Computed values

Task: estimate the G0W0+BSE result for Pb2MoO5 (I4mm).
Answer: exciton binding energy (lowest direct state) 1.208 eV, lowest bright exciton energy 3.269 eV and refractive index at 589 nm including excitonic effects 2.205
Experiment gives Pb2MoO5 (C2/m) a refractive index of 2.226 (mean index).

Task: estimate the HSE06+BSE result for wolframite-type MgMoO4 (P2/c).
Answer: exciton binding energy (lowest direct state) 0.913 eV, lowest bright exciton energy 3.112 eV, threshold energy for strong absorption (10 per micrometer) 3.016 eV, optical reflectivity at a wavelength of 589 nm 15.98 % and 589 nm refractive index 2.332
In experiments on MgMoO4 (C2/m), the refractive index is 1.83 (powder, at 589 nm, middle principal value, grain immersion in white light).

Task: estimate the G0W0+BSE result for K3AlF6 (Fm-3m) (started as Fm-3m).
Answer: exciton binding energy (lowest direct state) 1.740 eV and refractive index at 589 nm including excitonic effects 1.394
When K3AlF6 (I41/a) is measured, the refractive index is 1.377 (at 589 nm).

Task: estimate the HSE06+BSE result for C5H5FBrN (P21/m) (at 1.5 GPa).
Answer: exciton binding energy (lowest direct state) 0.900 eV, lowest bright exciton energy 2.705 eV and refractive index at 589 nm including excitonic effects 2.043

Task: estimate the HSE06+BSE result for MgHfTiO5 (Cmc21) (+2.4% biaxial strain in the (001) plane).
Answer: exciton binding energy (lowest direct state) 1.129 eV, lowest bright exciton energy 3.739 eV and refractive index at 589 nm including excitonic effects 2.126

Task: estimate the HSE06+BSE result for Si2H2Cl4 (P21/c).
Answer: exciton binding energy (lowest direct state) 1.749 eV and refractive index at 589 nm including excitonic effects 1.858

Task: estimate the HSE06+BSE result for C4F6 (R-3m) (at 4.5 GPa).
Answer: exciton binding energy (lowest direct state) 4.557 eV, lowest bright exciton energy 6.147 eV and refractive index at 589 nm including excitonic effects 1.554

Task: estimate the HSE06+BSE result for Gd2CN2O2 (P-3m1) (on the lattice of Nd2CN2O2) (remark: doubtful).
Answer: exciton binding energy (lowest direct state) 0.810 eV, lowest bright exciton energy 4.397 eV and refractive index at 589 nm including excitonic effects 2.029

Task: estimate the HSE06+BSE result for GaBa3O4F (I4/mcm).
Answer: exciton binding energy (lowest direct state) 0.581 eV and refractive index at 589 nm including excitonic effects 1.994

Task: estimate the HSE06+BSE result for CdCaC2O6 (R-3).
Answer: exciton binding energy (lowest direct state) 1.815 eV, lowest bright exciton energy 5.649 eV, threshold energy for strong absorption (10 per micrometer) 5.515 eV, optical reflectivity at a wavelength of 589 nm 7.982 % and 589 nm refractive index 1.788

Task: estimate the HSE06+BSE result for SnSr2H8 (C2/m).
Answer: exciton binding energy (lowest direct state) 0.695 eV and refractive index at 589 nm including excitonic effects 2.214

Q: What does G0W0+BSE give for B-Ta2O5 (C2/c)?
A: The exciton binding energy (lowest direct state) is 0.488 eV, the lowest bright exciton energy is 4.385 eV and the refractive index at 589 nm including excitonic effects is 2.405.
In experiments on Ta2O5 (phase not stated), the refractive index is 2.28 (at 400 nm).